DFT results

formula & symmetry & system & theory & result & measured \\
\hline
ordered GaAs$_{0.75}$Sb$_{0.25}$ & R3m & - & GFN1-xTB (tight binding) & lowest optical phonon frequency at Γ (imaginary shown as negative) 26.94 1/cm & - \\
silver mercury aluminum selenide AgHg$_2$AlSe$_4$ & I-42m & - & PET-OMAD-S (machine-learned potential) & bulk modulus B 54 GPa & - \\
strontium tantalum niobium fluoride Sr$_2$TaNbF$_{14}$ & Pm & under biaxial strain of -1.5% in the (001) plane & r2SCAN meta-GGA & longest center-to-vertex distance in the Ta coordination polyhedron 2.007 Å; out-of-plane strain ε$_⊥$ for the (001) orientation 1.375 % & - \\
As1 Hg2 I2 & P-1 & - & rVV10 & calculated E$_g$ 1.3 eV & - \\
Cs1 H4 Rb3 Se4 & P1 & under uniaxial strain of -2% in the [100] direction & DD-RSH-CAM & calculated E$_g$ 5.2 eV & - \\
Cl1 Na2 O1 Rb1 & P4/mbm & - & r2SCAN meta-GGA & electron effective mass 0.40 m_0 & - \\
Zn5S2Se3 & Imm2 & -1.2% uniaxial strain along [010] & HSE06 hybrid DFT & calculated minimum direct band gap 2.723 eV & ZnS0.4Se0.6 (alloy, F-43m): band gap = 2.83 eV (film, optical transmittance) \\
Ag-Cu-Sn compound AgCuSn & I4mm & - & r2SCAN meta-GGA & bulk modulus B 89 GPa & - \\
Ge3 S2 Se2 Sn2 Te1 & Cm & - & DFT-LDA & cell volume per atom 23 Å^3/atom & - \\
hafnium sulfide HfS$_2$ & Fd-3m & - & HSE06 hybrid DFT & calculated E$_g$ 1.4 eV & HfS2 (P-3m1): band gap = 1.96 eV \\
ordered Ge$_{0.2}$Si$_{0.8}$ & C2/m & - & DD-r²SCANH & calculated E$_g$ 1.1 eV & Ge0.2Si0.8 (alloy, amorphous): optical gap = 1.62 eV (film, hydrogenated (a-Si1-xGex:H), glow discharge) \\
Ti-Ir compound TiIr & Cmmm & under biaxial strain of +0.75% in the (001) plane & r2SCAN meta-GGA & cell volume per atom 15 Å^3/atom & unstrained TiIr (P4/mmm): volume = 14.74 Å³/atom (diffraction) \\